Q: What does DFT-HSE06 give for Al3C3Sc in P63/mmc?
A: The electronic permittivity is 9.04, the lowest optical vibration at Γ is 67 cm⁻¹ and the highest vibration at Γ, with the longitudinal shift is 871 cm⁻¹.

Q: What does DFT-r2SCAN give for CaMg2F6 in P42/mnm?
A: The electronic permittivity is 2.00, the lowest optical vibration at Γ is 61 cm⁻¹ and the highest vibration at Γ, with the longitudinal shift is 578 cm⁻¹.

Q: What does r2SCANh give for SrIn2O4 in P63?
A: The electronic permittivity is 3.53, the lowest optical vibration at Γ is -82 cm⁻¹ and the highest vibration at Γ, with the longitudinal shift is 779 cm⁻¹.

Q: What does r2SCANh give for Dy2Mo3O12 in P-421m?
A: The electronic permittivity is 3.14, the lowest optical vibration at Γ is 38 cm⁻¹ and the highest vibration at Γ, with the longitudinal shift is 1027 cm⁻¹.

Task: estimate the HSE06+D3 result for AlGaSb2 in R3m.
Answer: electronic permittivity 11.38, lowest optical vibration at Γ 47 cm⁻¹ and highest vibration at Γ, with the longitudinal shift 350 cm⁻¹

Task: estimate the DFT-r2SCAN result for tetragonal platinum monosulfide.
Answer: electronic permittivity 12.81, lowest optical vibration 109 cm⁻¹, highest vibration at Γ, with the longitudinal shift 474 cm⁻¹, largest principal refractive index 4.05 and mean Born charge of Pt -0.56 e

Q: What does r2SCANh give for zinc orthosilicate phase IV?
A: The electronic permittivity is 3.07, the lowest optical vibration at Γ is 59 cm⁻¹ and the highest vibration at Γ, with the longitudinal shift is 1021 cm⁻¹.

Task: estimate the r2SCANh result for Pb2ZrTiO6 in P4mm.
Answer: electronic permittivity 5.47, lowest optical vibration at Γ 44 cm⁻¹ and highest vibration at Γ, with the longitudinal shift 827 cm⁻¹
In experiments on PbZr0.5Ti0.5O3 (perovskite, P4mm), the electronic permittivity is 5.64 (film, spectroscopic ellipsometry).

Task: estimate the DFT-r2SCAN result for AlAsCdSe in R3m.
Answer: electronic permittivity 7.46, lowest optical vibration at Γ 52 cm⁻¹, highest vibration at Γ, with the longitudinal shift 375 cm⁻¹ and mean frequency of the polar vibrations 146 cm⁻¹

Task: estimate the HSE06, on the structure from r2SCAN+U result for barium monoferrite in Cmc21.
Answer: electronic permittivity 3.91

Task: estimate the r2SCANh result for rock-salt CaO in Fm-3m.
Answer: electronic permittivity 3.37, lowest optical vibration at Γ 289 cm⁻¹ and highest vibration at Γ, with the longitudinal shift 575 cm⁻¹
In the lab, it shows an electronic permittivity of 3.33 (rocksalt).

Q: What does HSE06+D3 give for AgS2Y in R3m?
A: The electronic permittivity is 5.90, the lowest optical vibration at Γ is 28 cm⁻¹ and the highest vibration at Γ, with the longitudinal shift is 376 cm⁻¹.

Q: What does DFT-r2SCAN give for Sc2Sn2O7 in P21/c?
A: The electronic permittivity is 3.84, the lowest optical vibration at Γ is -80 cm⁻¹ and the highest vibration at Γ, with the longitudinal shift is 982 cm⁻¹.

Task: estimate the B3LYP result for MgS2Zn in P-4m2.
Answer: electronic permittivity 4.39, lowest optical vibration at Γ 115 cm⁻¹ and highest vibration at Γ, with the longitudinal shift 410 cm⁻¹

Task: estimate the r2SCANh result for lithium bismuthate in Pccn.
Answer: electronic permittivity 5.03, lowest optical vibration at Γ 51 cm⁻¹ and highest vibration at Γ, with the longitudinal shift 692 cm⁻¹

Q: What does DFT-HSE06 give for lithium indium pyrophosphate in P21?
A: The electronic permittivity is 2.50, the lowest optical vibration at Γ is 86 cm⁻¹ and the highest vibration at Γ, with the longitudinal shift is 1268 cm⁻¹.

Task: estimate the r2SCANh result for Ca7O19W4 in C2/m.
Answer: electronic permittivity 4.20, lowest optical vibration at Γ -132 cm⁻¹ and highest vibration at Γ, with the longitudinal shift 949 cm⁻¹

Task: estimate the DFT-r2SCAN result for F6HgMg2 in P-31m.
Answer: electronic permittivity 2.33, lowest optical vibration at Γ 83 cm⁻¹ and highest vibration at Γ, with the longitudinal shift 565 cm⁻¹

Task: estimate the HSE06, on the structure from r2SCAN+U result for Gd3AlO6 in Cmc21.
Answer: electronic permittivity 3.68

Task: estimate the DFT-r2SCAN result for GeNa2O4Zn in Pc.
Answer: electronic permittivity 2.88, lowest optical vibration at Γ 99 cm⁻¹, highest vibration at Γ, with the longitudinal shift 796 cm⁻¹ and mean frequency of the polar vibrations 295 cm⁻¹

Task: estimate the DFT-r2SCAN result for wurtzite-stannite CdCu2Se4Si.
Answer: electronic permittivity 8.15, lowest optical vibration at Γ 41 cm⁻¹, highest vibration at Γ, with the longitudinal shift 423 cm⁻¹ and polar coupling factor 1/ε∞ − 1/ε0 0.0285

Task: estimate the r2SCANh result for Sr2SiS4 in P21/m.
Answer: electronic permittivity 4.24, lowest optical vibration at Γ -30 cm⁻¹ and highest vibration at Γ, with the longitudinal shift 581 cm⁻¹

Task: estimate the r2SCANh result for scheelite-type barium molybdate(VI) in I41/a.
Answer: electronic permittivity 3.27, lowest optical vibration at Γ 78 cm⁻¹ and highest vibration at Γ, with the longitudinal shift 930 cm⁻¹

Task: estimate the r2SCANh result for BiLaO3 in R3c.
Answer: electronic permittivity 4.76, lowest optical vibration at Γ 85 cm⁻¹ and highest vibration at Γ, with the longitudinal shift 567 cm⁻¹

Task: estimate the DFT-r2SCAN result for triclinic bismuth orthoniobate.
Answer: electronic permittivity 5.74, lowest optical vibration at Γ 48 cm⁻¹ and highest vibration at Γ, with the longitudinal shift 885 cm⁻¹

Task: estimate the HSE06, on the structure from r2SCAN+U+rVV10 result for Li7O16W5 in Cm.
Answer: electronic permittivity 4.39

Q: What does r2SCANh give for HgP in R-3m?
A: The electronic permittivity is 18.76, the lowest optical vibration at Γ is 15 cm⁻¹ and the highest vibration at Γ, with the longitudinal shift is 537 cm⁻¹.

Task: estimate the r2SCANh result for Al5Sb3Te3 in Pmm2.
Answer: electronic permittivity 8.04, lowest optical vibration at Γ 37 cm⁻¹ and highest vibration at Γ, with the longitudinal shift 368 cm⁻¹

Q: What does HSE06, on the structure from r2SCAN+U give for Ca2MoO6Ta in P21/m?
A: The electronic permittivity is 5.00.

Task: estimate the HSEsol result for Ba2OTe in P4/nmm.
Answer: electronic permittivity 4.36, lowest optical vibration at Γ 17 cm⁻¹ and highest vibration at Γ, with the longitudinal shift 347 cm⁻¹

Q: What does HSEsol give for MgS3Zn2 in Cmc21?
A: The electronic permittivity is 4.67, the lowest optical vibration at Γ is 74 cm⁻¹ and the highest vibration at Γ, with the longitudinal shift is 400 cm⁻¹.

Task: estimate the r2SCANh result for calcium thioaluminate in Fddd.
Answer: electronic permittivity 4.41, lowest optical vibration at Γ 69 cm⁻¹ and highest vibration at Γ, with the longitudinal shift 536 cm⁻¹